DFT results

Q: What does GFN1-xTB (tight binding) give for 2H-indium arsenide?
A: The shear modulus (Hill average) is 14.51 GPa, the Young's modulus (Hill average) is 39.90 GPa, the elastic constant C11 is 73.37 GPa, the elastic constant C12 is 44.76 GPa, the elastic constant C13 is 38.09 GPa and the elastic constant C33 is 91.09 GPa.
Experimentally, InAs (F-43m) has a shear modulus of 29.5 GPa (isotropic average of measured elastic constants) and a Young's modulus of 74 GPa.